DFT (r2SCAN) predicts that Ta2BaO6 (Pbam, #55) has a mean Bader basin volume (Ba) of 23.1 Å³, a mean Bader basin volume (Ta) of 9.2 Å³ and a mean Bader basin volume (O) of 13.9 Å³.
DFT (r2SCAN) predicts that Mo2TbKO8 (Pbcn, #60) has a volume of 16 Å³ per atom. Measurements on it find a volume of 15.33 Å³/atom (100 K, diffraction).
r²SCAN+rVV10 predicts that C7H13Cl3HgN2 (Cc, #9) has a calculated least direct gap with spin-orbit coupling of 3.61 eV.
DFT (r2SCAN) gives In2Ag3Y (C2/m, #12) a plasma frequency of 3.87 eV, a rms Fermi velocity of 5.48 ×10⁵ m/s, a resistivity times mean free path of 19.9 ×10⁻¹⁶ Ω m², a lowest plasma frequency of 2.98 eV, a highest plasma frequency of 4.45 eV and a resistivity times mean free path along best axis of 16.0 ×10⁻¹⁶ Ω m².